First-principles data

formula; space group; case; functional; remark; atomic volume [A^3/atom]; experiment
ordered Ba₀.₂₅Ca₀.₇₅Se; P4/mmm; at 4 gigapascals; PET-MAD-S 1.6 (machine-learned potential); -; 27; -
AsSeBr; P2₁/m; -; r2SCAN+D3(BJ); -; 27; -
Ga₂In₂Sb₃As; P3m1; (0001) plane strained biaxially by -1.5%; DFT (PBEsol); -; 29; -
ordered Ta₁.₅Nb₀.₅W; Cmm2; -; TM; -; 17; -
BSeCl; Amm2; +1% uniaxial strain along [010]; PET-OMAD-S+D3(BJ) (machine-learned potential); doubtful: it relaxed to a cell whose proportions differ from the given one's by over 8%; 23; -
VP₂; C2/m; -0.8% [001] uniaxial strain; r2SCAN+D3(BJ); -; 13; -
GaIn₅As₂P₄; C2; -; GAM; -; 27; -
KSeO₂F; P2₁/m; -; hybrid DFT (HSE06); -; 19; -
ZnPtLa₂N; P4/mmm; -; optB86b-vdW; -; 21; -
GaIn₅Rh₄Ru₂; I4mm; -; DFT (PBEsol); -; 16; -
Ga₄PAsSb₂; R3m; at 3 gigapascals; DFT (r2SCAN); -; 24; -
CaCd2Sb2; C2/m; -; DFT (PBEsol); -; 28; CaCd2Sb2 (P-3m1): volume = 28.44 Å³/atom (diffraction)
PtZrGe₂; P4/nmm; -; DFT-LDA; -; 17; -
CdLiTeI; R3m; -; PET-OMat-S+D3(BJ) (machine-learned potential); -; 33; -
InBN₂; P-4m2; (110) plane strained biaxially by +1.5%; r2SCAN+rVV10; -; 10; -
Hf8CoRhZn2; I4/mmm; -; MACE-MPA-0 (machine-learned potential); -; 19; -